At the DFT (PBEsol) level, SBT (I4/mmm) (at p = 4 GPa) shows a theoretical energy band gap of 2.12 eV. In experiments on SrBi2Ta2O9 (Cmc21) at ambient pressure, the band gap is 3.94 eV (photoconductivity).
At the WC level, TiO2 (Fm-3m) (on the lattice of ZrO2) shows a theoretical smallest valence-to-conduction band gap at the same k-point of 1.456 eV. In the lab, unstrained TiO2 (anatase, I41/amd) shows a smallest direct gap of 3.5 eV.
According to r2SCAN+rVV10, lutetium hafnate pyrochlore has a theoretical smallest valence-to-conduction band gap at the same k-point of 3.108 eV.
According to DFT (PBE), W2CrB2 (Pnnm) has a magnetic moment of 0.00 μB/atom.
According to MACE-MPA-0+D3(BJ) (machine-learned potential), MgO3Zn2 (P3m1) has a cell volume per atom of 12.0 A^3/atom.
According to DFT (PBEsol), Ni2PdPtSi4 (Pm) (+1% (010) biaxial strain) has a cell volume per atom of 13.4 A^3/atom.
According to revTPSS, K2NiF4-type O4Sr2Zr (+1.6% (001) biaxial strain) (remark: doubtful) has an effective mass of electrons of 0.54 m_0.
At the r2SCAN meta-GGA level, HgSeTeZn (R3m) shows a cell volume per atom of 28.9 A^3/atom.
At the r2SCAN meta-GGA level, PbBiSbTe4 (I-4m2) (at 4 GPa) shows a length of lattice vector a of 6.140 Å, a unit-cell edge length c of 12.25 Å, a ρ of 7.539 g/cm^3, a mean nearest-neighbour distance of 3.053 Å, a shortest Te nearest-neighbour distance of 3.029 Å and a longest Te bond length in the first coordination shell of 3.095 Å.
At the EAM (force field) level, CoFe3Ni7Pd (Pmm2) (-0.75% (001) biaxial strain) shows a cell volume per atom of 11.5 A^3/atom.
According to PET-MAD-S 1.6 (machine-learned potential), platinum has a G_VRH of 29.00 GPa, a modulus of elasticity (Hill average) of 83.25 GPa, an elastic tensor component C11 of 242.2 GPa, an elastic tensor component C12 of 201.1 GPa and an elastic tensor component C44 of 36.50 GPa. In the lab, it shows a shear modulus of 63 GPa, a Young's modulus of 170 GPa (fcc), a C11 of 347 GPa (cubic, single crystal, 298 K), a C12 of 245.8 GPa (single crystal, 300 K, inelastic X-ray scattering) and a C44 of 76.5 GPa (single crystal, 300 K).
According to rigid-ion Morse (force field), orthorhombic tridymite (silicon dioxide) (C2221) has a cell volume per atom of 15.2 A^3/atom. Experiment gives it a volume of 15.08 Å³/atom (diffraction).
According to GLLB-SC, Cu2MgS4Sn (I-4) (under uniaxial strain of +1.5% in the [001] direction, other dimensions fixed) has an effective mass of electrons of 0.19 m_0.
According to WC, rutile ferrous fluoride (P42/mnm) (+2% biaxial strain in (001), no Poisson relaxation) has a theoretical energy band gap of 0.48 eV.
At the DFT (PBEsol) level, KLaRu2O6 (I-42m) shows a magnetic moment of 0.30 μB/atom.
According to DFT (PBEsol), PdAl2 (Fm-3m) has a cell volume per atom of 17.2 A^3/atom.
At the PET-OMat-S (machine-learned potential) level, MnV2RuO6 (R3) shows a wavenumber of the lowest-lying optical phonon at the Brillouin zone centre (negative if imaginary) of 155.3 cm-1.
According to WC, a 2D sheet of Bi2GeTe4 (+2% uniaxial strain along the shortest lattice vector) (remark: doubtful) has a valence band maximum below the vacuum level of 4.67 eV.
At the r2SCAN+D3(BJ) level, Laves phase Bi2Rb shows a cell volume per atom of 36.5 A^3/atom.
According to AM05, elemental silver has an elastic tensor component C44 of 53.92 GPa, a νH of 0.361, an aggregate compressional wave velocity VP of 3.871 km/s, a transverse sound velocity vt of the polycrystalline aggregate of 1.807 km/s and an elastic Debye temperature θD of 237.2 K. When Ag (Fm-3m) is measured, the C44 is 46 GPa (fcc, single crystal), the Poisson's ratio is 0.379 (polycrystal, drawn rod, static lateral contraction), the longitudinal speed of sound is 3.6 km/s (isotropic), the transverse speed of sound is 1.677 km/s (298 K) and the Debye temperature is 225 K (compiled low-temperature limit).
At the PBE+D4 level, BrCl3Cs2Rb2 (P4mm) (remark: doubtful) shows a harmonic mean of the directional hole effective masses of 1.790 m_0.
At the DFT (PBE) level, Ag4In (P-6m2) (+3.6% (0001) biaxial strain) shows a DOS within ~0.2 eV of EF of 0.263 states/eV per atom.
According to DFT (PBEsol), HfO8TiZr2 (Cmm2) (-1.5% (001) biaxial strain) has a harmonic mean of the directional hole effective masses of 1.944 m_0, a strain energy of 6.546 meV per atom and an average in-plane stress (tensile positive) of -5.593 GPa.
At the DFT (PBE) level, As2Co2Sr (I4/mmm) shows a magnetic moment of 0.21 μB/atom.
According to r2SCAN meta-GGA, MoReS4 (P-6m2) (remark: doubtful: it includes the strain energy of another functional's geometry) has a formation energy from the elements of -0.63 eV/atom.
At the HSE06@PBE level, In2S3 (R-3c) (+3% biaxial strain in the (11-20) plane, other dimensions held) (remark: doubtful: the step to a band edge, which was taken from another method's bands, may not hold here) shows a theoretical energy band gap of 0.96 eV. When unstrained In2S3 (β, I41/amd) is measured, the band gap is 2.0 eV.
At the DFT (PBEsol) level, C7Ge (P-43m) (+0.5% (001) biaxial strain) shows an effective mass of electrons of 0.42 m_0.
According to DFT (PBE), BaHfO6SrZr (F-43m) has a ρ of 6.694 g/cm^3, a mean nearest-neighbour distance of 2.260 Å, a length of lattice vector a of 8.369 Å and a mean distance d_avg of the 6 nearest atoms from the Zr site of 2.102 Å.
According to DFT (PBE), As2CsFeNi (I-4m2) has a DOS within ~0.2 eV of EF of 0.521 states/eV per atom.
According to PET-OMat-S (machine-learned potential), Mg2CdZn3O6 (R3) (+1.2% uniaxial strain along [0001]) has a wavenumber of the lowest-lying optical phonon at the Brillouin zone centre (negative if imaginary) of 81.10 cm-1.
According to DFT (PBE), Cd3Cu3TiV (P4mm) has a magnetic moment of 0.07 μB/atom.
At the DFT (PBEsol) level, Ru2PtAg (P3m1) (+3% biaxial strain in the (0001) plane, other dimensions held) shows a DOS within ~0.4 eV of EF of 0.750 states/eV per atom and an average in-plane stress (tensile positive) of 15.49 GPa.